compound	symmetry	observed	method	V/N [Å^3/atom]
Th2NiRu	Fm-3m	-	r2SCAN	21.8
Zr36Ge17SbN18	P-6m2	-	r2SCAN	15.9
Li2CdTiO4	I-42m	-	HSE06	12.0
Ac2BiTe	Pmmn	-	r2SCAN	39.4
ZrBe16Ge15As32	P-4	-	r2SCANh	19.8
Ag2InGaTe2Se2	C2	-	HSE06+D3	28.0
sodium hexafluorobismuthate	R-3	volume = 16.36 Å³/atom (diffraction)	r2SCAN+rVV10	14.7
BaHfSi3O9	P-6c2	volume = 14.20 Å³/atom (diffraction)	r2SCAN	14.2
Nd3Cu2Ga3	Cmcm	-	r2SCAN	21.7
Ag8Al7CrO16	P-3m1	-	r2SCANh	11.1
Sr2BiV3O11	P-1	-	r2SCAN+U	14.4
La5Sb4S	I4/m	-	r2SCAN+rVV10	32.9
Ni2PdTe4	Fd-3m	-	PBEsol	22.2
CaMnSi2O6	C2/c	volume = 11.48 Å³/atom (diffraction)	HSE06	11.7
MgGaAl	Pnma	-	r2SCAN	18.3
HfCo2Al5	I4/mmm	-	r2SCAN	14.1
Nb4As3	Cmcm	volume = 17.33 Å³/atom (diffraction)	PBEsol	17.1
CuC32N8F16	P-1	volume = 12.24 Å³/atom (120 K, diffraction)	r2SCAN	12.6
C8F8	I4_1/a	volume = 12.62 Å³/atom (125 K, diffraction)	r2SCAN+rVV10	11.8
AgCuZnGeTe4	I-4	-	r2SCANh	28.8
Zn2GaO2N	Cmc2_1	-	r2SCAN	11.7
Cu2SiTeS2	Imm2	-	r2SCAN+rVV10	19.9
RaCa2O3	P-3m1	-	r2SCAN	16.7
Ca16TiSn15O48	P-1	-	r2SCANh	12.2